Calculated properties

1. Li6TeS2 (#139): hybrid DFT (HSE06) V/N 18 A^3/atom
2. SnMoO2 (#12): DFT (r2SCAN) V/N 15 A^3/atom
3. Mg9Sb2AsN3 (P4/mmm): r2SCAN+rVV10 V/N 16 A^3/atom
4. Ca2ZnSn (#225): DFT (r2SCAN) V/N 27 A^3/atom
5. Zr7NbNi8BAs7 (#6): DFT (PBEsol) V/N 14 A^3/atom
6. Pb2Zr6N5 (#166): r2SCAN+rVV10 V/N 16 A^3/atom
7. La3CdAlS7 (#173): r2SCAN+rVV10 V/N 23 A^3/atom
8. H4Si3O4 (#122): r2SCAN+D4 V/N 15 A^3/atom
9. Cr5Si (#65): DFT (r2SCAN) V/N 12 A^3/atom
10. Cu3PaSe4 (#215): r2SCAN+rVV10 V/N 25 A^3/atom
11. LuHf2Os6 (R-3m): DFT (r2SCAN) V/N 17 A^3/atom
12. K28H26O (#8): r2SCAN+rVV10 V/N 23 A^3/atom
13. Cs11La13N2Se3S20 (#6): r2SCANh V/N 32 A^3/atom
14. CuScS2 (#164): r2SCAN+rVV10 V/N 18 A^3/atom; vs measured: CuScS2 (P3m1): volume = 18.40 Å³/atom (diffraction)
15. GdFe15InSi15O48 (#1): r2SCAN+U V/N 11 A^3/atom
16. InN (#216): DFT (r2SCAN) V/N 16 A^3/atom; vs measured: InN (P63mc): volume = 15.39 Å³/atom (diffraction)